Crystal & Space group & System & experiment & Functional & Calculated bandgap [eV] \\
\hline
Mg-W-Rh compound MgWRh2 & P4/mmm, tetragonal & - & - & MS-PBEl & 0.00 \\
Pt-Pd-Zn compound Pt4PdZn5 & P4/mmm, tetragonal & - & - & hybrid DFT (HSE06) & 0.00 \\
HoVO4 & I41/amd & (100) surface, 3.6 Å film & bulk HoVO4 (I41/amd): band gap 3.79 eV (optical absorption) & hybrid DFT (HSE06) & 4.91 \\
CaCo2P2 (calcium cobalt phosphide) & - & (100) slab, about 8 Å thick, orientation given in the ordered crystal's axes, with magnesium in place of the outermost calcium & - & hybrid DFT (HSE06) & 0.00 \\
Mg-La-Cu compound MgLa2Cu2 & P4/mbm, tetragonal & (101) slab, t_film = 3.5 Å & - & DFT (PBEsol) & 0.00 \\
ordered Mg0.5Cd0.5S0.25Te0.75(010) surface & Cm, monoclinic & t_film = 4.4 Å & - & HISS & 3.62 \\
V-Mo compound V4Mo & R-3m, rhombohedral & - & - & HSE12s & 0.00 \\
Pb2SnSTe2(11-20) surface & P3m1, trigonal & t_film = 6.6 Å & - & HISS & 1.04 \\